r2SCAN gives Pt2CoAl3 (P4/mmm) a mean atomic volume of 13.3 Å^3/atom.
LDA predicts that ordered Mg0.4Zn0.6Se0.4Te0.6 (R3m) has a mean atomic volume of 27.0 Å^3/atom.
PET-OMat-S (machine-learned potential) gives CuGa2PSe2 (I-4m2) a mean atomic volume of 22.0 Å^3/atom.
PBEsol predicts that ZrV2N (P4/nmm) has a mean atomic volume of 12.7 Å^3/atom.
r2SCAN gives ReCu4In (F-43m) a mean atomic volume of 13.3 Å^3/atom.
HSE06+D3(BJ) gives SbScSeSTe (Cm) a mean atomic volume of 25.3 Å^3/atom.
r2SCAN+rVV10 predicts that SnS (stannous sulfide) (Cmc21) (ε_biax = -1.5% in the (001) plane) has a mean atomic volume of 24.4 Å^3/atom. Experiment gives unstrained SnS (Pnma) a volume of 24.19 Å³/atom (diffraction).
PBEsol gives In2GaAlN4 (P-42m) (-1% biaxial strain in the (001) plane) a mean atomic volume of 12.9 Å^3/atom.
HSE06 predicts that TiNb5 (Cmmm) (at p = 2.5 GPa) has a mean atomic volume of 17.4 Å^3/atom.
r2SCAN predicts that Gd2Si2O7 (gadolinium disilicate) (C2/m) has a mean atomic volume of 13.5 Å^3/atom. Experiment gives Gd2Si2O7 (P-1) a volume of 12.29 Å³/atom (diffraction).
MS0 gives ordered Zn0.75Hg0.25S0.75Se0.25 (Amm2) a mean atomic volume of 21.9 Å^3/atom.
PBEsol predicts that LuScO2 (R-3m) has a mean atomic volume of 15.6 Å^3/atom.
PBEsol gives FrAgCu2TeSe (C2/m) (2 + 2 superlattice) a mean atomic volume of 33.0 Å^3/atom.
r2SCAN predicts that PbSe (lead monoselenide) (F-43m) has a mean atomic volume of 40.1 Å^3/atom. Experiment gives PbSe (Fm-3m) a volume of 28.45 Å³/atom (120 K, diffraction).
HSE06+D3 predicts that Ag2HfCl6 (P-31m) has a mean atomic volume of 26.3 Å^3/atom.
PBEsol predicts that Pb2O3 (dilead trioxide) (P21/c) ([100] axis strained uniaxially by +2%) has a mean atomic volume of 15.6 Å^3/atom. Experiment gives unstrained Pb2O3 (P21/c) a volume of 15.28 Å³/atom (diffraction).